Calculated properties

| crystal | space group | system | theory | remark | result | experimental value |
|---|---|---|---|---|---|---|
| LaAg2Al2 | I4/mmm | at 3 GPa | hybrid DFT (HSE06) | - | calculated bandgap 0.00 eV | - |
| CuAuAl2S4 | I-4, tetragonal | - | DFT (PBEsol) | - | cell volume per atom 19.2 A^3/atom | - |
| Al2B3N5 | R3m | -1.5% biaxial strain in the (0001) plane | DFT (r2SCAN) | without LO-TO splitting | highest Γ-point phonon frequency 1236 cm-1 | - |
| Ag2Al2TeSe3 | C2, monoclinic | - | hybrid DFT (HSE06) | - | calculated smallest direct gap 2.170 eV | - |
| CrRu2In | R-3m | - | PBEsol+SOC | not the ground state | density of electronic states g(E) within roughly 0.4 eV on either side of the Fermi level 1.032 states/eV per atom; largest local magnetic moment (spin contribution) 1.621 Bohr magnetons; maximum absolute local orbital moment 0.012 Bohr magnetons | - |
| Y6P3TeSe2 | C2/m | - | DFT (r2SCAN) | - | crystal density 5.189 g/cm3; average nearest-neighbor distance 2.817 angstrom; cell parameter a 7.037 angstrom; b-axis lattice constant 12.19 angstrom; unit-cell edge length c 7.198 angstrom; β (conventional cell) 109.0 deg | - |
| indium arsenate | Cmcm, orthorhombic | - | hybrid DFT (HSE06) | without LO-TO splitting | highest Γ-point phonon frequency 927 cm-1 | - |
| arsenic trisulfide | Pmn2_1, orthorhombic | - | r2SCAN+D3(BJ) | - | cell volume per atom 26.3 A^3/atom | As2S3 (P21/c): volume 23.38 Å³/atom (diffraction) |
| CdSb2PbO6 | R3, rhombohedral | - | hybrid DFT (HSE06) | - | cell volume per atom 16.9 A^3/atom | - |
| Mg5S4Te | I-4m2, tetragonal | +0.75% biaxial strain in the (001) plane | hybrid DFT (HSE06) | without LO-TO splitting | highest Γ-point phonon frequency 385 cm-1 | - |
| Sc2AlN3 | Immm, orthorhombic | at 4 GPa | hybrid DFT (HSE06) | - | calculated smallest direct gap 2.855 eV | - |
| TiWPtAl3 | Amm2, orthorhombic | -2% uniaxial strain along [010] | HISS | - | density of electronic states g(E) within roughly 0.2 eV on either side of the Fermi level 0.194 states/eV per atom; energy relative to the unstrained structure 2.791 meV per atom; uniaxial stress (+ tensile, − compressive) -3.217 GPa | - |
| Sr2PtAuN | P4/mmm, tetragonal | - | PET-OMat-S (machine-learned potential) | - | lowest zone-centre optic mode frequency (negative when imaginary) 34.80 cm-1 | - |
| HgZn3S4 | P-43m, cubic | - | DFT (r2SCAN) | - | cell parameter a 5.520 angstrom; crystal density 5.182 g/cm3; average nearest-neighbor distance 2.371 angstrom | - |
| CsK2Rb2F5 | C2/m, monoclinic | -1% uniaxial strain along [001] | DFT (r2SCAN) | - | calculated smallest direct gap 6.541 eV | - |
| antimony trifluoride | Cmcm, orthorhombic | - | PET-MAD-S 1.6 (machine-learned potential) | - | cell volume per atom 14.7 A^3/atom | SbF3 (Ama2): volume 16.76 Å³/atom (diffraction) |
| MgLaAg2Cu2 | P-3m1, trigonal | - | DFT (PBEsol) | - | density of electronic states g(E) within roughly 0.2 eV on either side of the Fermi level 0.403 states/eV per atom; modulus of rigidity (Hill average) 27.16 GPa; Young's modulus (Voigt–Reuss–Hill average) 73.06 GPa; stiffness matrix element C11 133.3 GPa; stiffness matrix element C12 85.10 GPa; stiffness matrix element C13 46.12 GPa | - |
| Mg4AlSn | P4/mmm, tetragonal | - | DFT (r2SCAN) | - | cell volume per atom 25.0 A^3/atom | - |
| Hf2TiN3 | I4/mmm, tetragonal | - | hybrid DFT (HSE06) | - | E_form -1.77 eV atom⁻¹ | - |
| BaYB2O6 | R-3 | - | DFT (r2SCAN) | - | bulk modulus K 77 GPa | - |
| Ag2ZnGeS4 | Pc | - | PET-OMat-S (machine-learned potential) | - | E_form -0.40 eV atom⁻¹ | Ag2ZnGeS4 (phase not stated): formation enthalpy -0.582 eV/atom (298 K) |
| V2Co3 | I4/mmm, tetragonal | at 16 GPa | MS-B86bl | - | magnetic moment 0.37 μB per atom | - |
| BaSr3O4 | Pm-3m | -1% biaxial strain in the (001) plane | optB88-vdW | - | energy relative to the unstrained structure 2.330 meV per atom; mean in-plane normal stress in the tension-positive convention -2.063 GPa | - |
| NbSnS2Se2 | P-6m2, hexagonal | - | rVV10 | - | lowest zone-centre optic mode frequency (negative when imaginary) 15.76 cm-1 | - |